{"formula": "CrBiMoSb3", "sg": "Pm", "xc": "r2SCAN", "magnetization M [μB per atom]": 0.80}
{"formula": "NbTiSiGe", "sg": "Pmmm", "case": "at 5 GPa", "xc": "r2SCAN", "D(E) averaged from about 0.2 eV below to about 0.2 eV above EF [states/eV per atom]": 0.527, "Fermi velocity averaged over the Fermi surface [10⁵ m/s]": 5.072}
{"formula": "AsI3", "sg": "R-3", "case": "at 1 GPa", "xc": "r2SCAN+D3(BJ)", "atomic volume [Å3/atom]": 35.3, "observed": "AsI3 (R-3) at ambient pressure: volume = 40.19 Å³/atom (diffraction)"}
{"formula": "TiTa", "sg": "Cmmm", "xc": "PBEsol", "D(E) averaged from about 0.2 eV below to about 0.2 eV above EF [states/eV per atom]": 1.713, "Fermi velocity averaged over the Fermi surface [10⁵ m/s]": 3.659, "relative energy vs. the P-6m2 polymorph [meV atom⁻¹]": -96.43}
{"formula": "ordered Sn0.25Ge0.75O2", "sg": "P2", "case": "-1% uniaxial strain along [001]", "xc": "PBEsol", "cell length a [Å]": 4.460, "b lattice parameter [Å]": 5.458, "unit-cell parameter c [Å]": 4.862, "D_calc [g/cm^3]": 6.519, "average nearest-neighbor distance [Å]": 1.882, "distance from oxygen to the closest atom in its first coordination shell [Å]": 1.851}
{"formula": "wurtzite HgS", "sg": "P63mc", "xc": "PET-MAD-S 1.6 (machine-learned potential)", "remark": "without LO-TO splitting", "maximum zone-center phonon frequency (no LO-TO splitting) [1/cm]": 278, "observed": "HgS (cinnabar, P3121): highest zone-centre phonon = 347.6 cm⁻¹ (powder, Raman spectroscopy)"}
{"formula": "W2ReO9", "sg": "P-3m1", "case": "+2.4% biaxial strain in the (0001) plane", "xc": "PBEsol", "cell length a [Å]": 5.496, "unit-cell parameter c [Å]": 6.381, "D_calc [g/cm^3]": 6.943, "average nearest-neighbor distance [Å]": 1.898, "distance from oxygen to the closest atom in its first coordination shell [Å]": 1.892, "maximum first-shell O–neighbour separation r_max [Å]": 1.931}
{"formula": "HfTa2Nb2C5", "sg": "R3m", "xc": "SevenNet-0 (machine-learned potential)", "incompressibility [GPa]": 292}
{"formula": "PbZn3S4", "sg": "R3m", "xc": "MACE-MPA-0 (machine-learned potential)", "elastic modulus C11 [GPa]": 70.78, "elastic modulus C12 [GPa]": 52.65, "elastic modulus C13 [GPa]": 26.48, "elastic modulus C33 [GPa]": 102.9, "elastic modulus C44 [GPa]": -56.58}
{"formula": "Ba3Al2Sn2", "sg": "Immm", "xc": "PET-MAD-S 1.6 (machine-learned potential)", "atomic volume [Å3/atom]": 36.0, "observed": "volume = 35.41 Å³/atom (diffraction)"}
{"formula": "L12 Pt3In", "sg": "Pm-3m", "xc": "r2SCAN", "incompressibility [GPa]": 220}
{"formula": "ordered BaTi0.5Zr0.5O3", "sg": "P4/mmm", "case": "-2% uniaxial strain along [100]", "xc": "PET-OMAD-S (machine-learned potential)", "atomic volume [Å3/atom]": 13.4}
{"formula": "SrPdZnGe2", "sg": "I-4m2", "case": "+3% uniaxial strain along [100], other dimensions held", "xc": "PBEsol", "D(E) averaged from about 0.2 eV below to about 0.2 eV above EF [states/eV per atom]": 0.336, "energy difference ΔE with respect to the unstrained lattice [meV atom⁻¹]": 7.884, "uniaxial stress (tension positive) [GPa]": 4.025}
{"formula": "ZrSiC2", "sg": "R3m", "case": "-0.8% uniaxial strain along [0001]", "xc": "rSCAN", "directionally averaged hole effective mass (harmonic mean) [m_0]": 0.783}
{"formula": "In4Ga2P3As3", "sg": "Cm", "case": "-2% uniaxial strain along [001]", "xc": "PBEsol", "atomic volume [Å3/atom]": 24.7}
{"formula": "CdCl2-type NiCl2", "case": "-3% biaxial strain in the (0001) plane", "xc": "HSEsol", "calculated band gap [eV]": 3.67, "observed": "unstrained NiCl2 (R-3m): band gap = 4.7 eV"}